| Crystal | Space group | System | Method | Remark | Result | observed |
|---|---|---|---|---|---|---|
| VTaNb | P3m1 | - | TASK | - | average DOS within approximately ±0.2 eV of the Fermi level 1.347 states/eV per atom; average Fermi velocity 3.310 10⁵ m/s | - |
| BaSrGa2Sn2 | P4mm | - | DFT-HSE06 | - | average DOS within approximately ±0.2 eV of the Fermi level 0.455 states/eV per atom | - |
| Hf3TiIr4 | Imm2 | (100)-plane biaxial strain: -0.5% | DFT-r2SCAN | - | average DOS within approximately ±0.2 eV of the Fermi level 0.600 states/eV per atom; E_strained − E_unstrained 1.184 meV/atom; direction-averaged in-plane stress σ_ip (positive for tension) -2.237 GPa | - |
| CaLuNi2As2 | P-3m1 | - | HSE03+SOC | - | average DOS within approximately ±0.2 eV of the Fermi level 0.213 states/eV per atom | - |
| Y4Au3Li | P4/mmm | +2.4% (001) biaxial strain, out-of-plane dimension fixed | DFT-r2SCAN | - | average DOS within approximately ±0.2 eV of the Fermi level 0.591 states/eV per atom; E_strained − E_unstrained 12.95 meV/atom; direction-averaged in-plane stress σ_ip (positive for tension) 3.478 GPa | - |
| CoAu2CuSn2 | Immm | - | DFT-HSE06 | not the ground state | average DOS within approximately ±0.2 eV of the Fermi level 0.309 states/eV per atom; spin polarisation in the vicinity of the Fermi level -15.52 %; maximum spin magnetic moment on a single atom 2.046 μB | - |
| Nb4VN5 | Amm2 | - | DFT-HSE06 | - | average DOS within approximately ±0.2 eV of the Fermi level 0.039 states/eV per atom | - |
| Pt7Ni2 | P-31m | (11-20)-plane biaxial strain: +0.8% | HSE12s | - | average DOS within approximately ±0.2 eV of the Fermi level 0.440 states/eV per atom; spin polarisation in the vicinity of the Fermi level -25.61 %; maximum spin magnetic moment on a single atom 1.648 μB | - |
| Y2PdAg | Amm2 | - | DFT (LDA) | - | average DOS within approximately ±0.2 eV of the Fermi level 0.657 states/eV per atom; average Fermi velocity 4.217 10⁵ m/s | - |
| VAg | Pmma | - | DFT-HSE06 | - | average DOS within approximately ±0.2 eV of the Fermi level 0.648 states/eV per atom; average Fermi velocity 3.507 10⁵ m/s | - |
| TaHf4VC3 | P3m1 | cell parameters taken from TaNb4VC3 | DFT-r2SCAN | doubtful | average DOS within approximately ±0.2 eV of the Fermi level 0.766 states/eV per atom | - |
| BaIr2O6 | P-31m | - | DFT-HSE06 | - | average DOS within approximately ±0.2 eV of the Fermi level 0.085 states/eV per atom | - |
| TiIr7 | Fm-3m | (001)-plane biaxial strain: -2% | OFR2 | - | average DOS within approximately ±0.2 eV of the Fermi level 0.597 states/eV per atom; E_strained − E_unstrained 24.07 meV/atom; direction-averaged in-plane stress σ_ip (positive for tension) -13.90 GPa | - |
| rhombohedral Bi | R-3m | +1.6% (11-20) biaxial strain, out-of-plane dimension fixed | DFT-PBEsol | - | average DOS within approximately ±0.2 eV of the Fermi level 0.109 states/eV per atom; E_strained − E_unstrained 4.565 meV/atom; direction-averaged in-plane stress σ_ip (positive for tension) 1.270 GPa | - |
| Ta3Pd2 | I4/mmm | +1% biaxial strain in the (001) plane | DFT-PBEsol | - | average DOS within approximately ±0.2 eV of the Fermi level 0.706 states/eV per atom; direction-averaged in-plane stress σ_ip (positive for tension) 2.925 GPa | - |
| Fe3Ge | Pm-3n | - | DFT-HSE06 | - | average DOS within approximately ±0.2 eV of the Fermi level 0.283 states/eV per atom; spin polarisation in the vicinity of the Fermi level -49.54 %; maximum spin magnetic moment on a single atom 3.032 μB | Fe3Ge (Pm-3m): ordered moment 2.2 μB (for Fe, magnetization and Mossbauer spectroscopy) |